Simulation summary

Within vdW-DF-cx, BN (Fmm2) is found to have a V/N of 8.7 Å3/atom. Experiment gives BN (F-43m) a volume of 5.91 Å³/atom (diffraction).
Na6S2HCl (C2) was studied in PBE+D4, where its electron effective mass equals 0.50 m_0.
Y2Fe3Co4C3 (P6/mmm) was studied in GGA-PBE, where its V/N equals 11.3 Å3/atom.
Within PET-OMAD-S (machine-learned potential), wurtzite zinc monoxide (P63mc, #186) (biaxially strained by -1.5% in the (11-20) plane) is found to have an elastic strain energy of 2.934 meV/atom and an avg. in-plane stress (+ = tension) of -2.546 GPa.
Within r²SCAN, Ti3Nb2C2N3 (Imm2, #44) is found to have a distance from C to its farthest first-shell neighbor of 2.184 Å.
Within PET-OMAD-S (machine-learned potential), PdNiGe2 (P21/m, #11) (biaxially strained by +1% in the (001) plane) is found to have a V/N of 14.6 Å3/atom.
Ba2ZrTiO6 (P4/mmm, #123) (-1% axial strain in the [001] direction) was studied in PET-MAD-S 1.6+D3(BJ) (machine-learned potential), where its V/N equals 13.6 Å3/atom.
L10 NiCu (P4/mmm, #123) (+1% axial strain in the [110] direction) was studied in DFT-LDA, where its ⟨ε⊥⟩ equals -0.404 %.
A 2D sheet of Ba3ICl5 was studied in RPBE (remark: doubtful), where its electron affinity equals 1.41 eV.
SnSi2O6 (C222, #21) (lattice parameters set to TiSi2O6 values) was studied in GGA-PBE, where its mean nearest-neighbour (NN) spacing equals 1.652 Å and its ⟨d⟩ from the Sn site to its 4 NNs equals 1.935 Å.
KAuS5 (Ibam) was studied in GGA-PBE, where its ΔEf equals -0.35 eV per atom.
zinc-blende SiGe (F-43m) (+1.2% biaxial strain in the (110) plane) was studied in Tersoff (force field), where its lowest zone-centre optic mode frequency (negative when imaginary) equals 432.6 cm^-1.